compound & symmetry & case & method & computed smallest direct gap [eV] & experiment \\
\hline
BaMgOSe & Pm & - & HSE & 2.854 & - \\
ordered Al$_{0.5}$In$_{0.5}$GaS$_{3}$ & R3 & +1.8% shear deformation between [0001] and [1$\bar{1}$00] & HSE06@PBE & 2.066 & - \\
1T-SnSe2 & P-3m1 & +2% biaxial strain in the (0001) plane, other dimensions held & r2SCAN+rVV10 & 1.088 & unstrained SnSe2 (CdI2 type (C6), P-3m1): smallest direct gap 1.62 eV (direct transition, optical absorption) \\
InGaAlN3 & P3m1 & - & DFT-LDA & 0.792 & - \\
LiBiO3 & R-3c & - & DFT-LDA & 0.838 & LiBiO3 (Pccn): optical gap 1.8 eV (diffuse reflectance) \\
ScN & P6$_{3}$/mmc & - & HSE & 2.240 & ScN (rock-salt, Fm-3m): smallest direct gap 2.1 eV \\
AlP & F$\bar{4}$3m & in the unit cell of AlAs & GW (G₀W₀@PBE) & 3.237 & unstrained AlP (F-43m): smallest direct gap 3.6 eV (298 K, at zone centre) \\
MgZn$_{2}$O$_{3}$ & P6$_{3}$mc & - & HSE06@PBE & 3.065 & MgZn2O3 (alloy, P63mc): band gap 3.99 eV (film, optical transmission) \\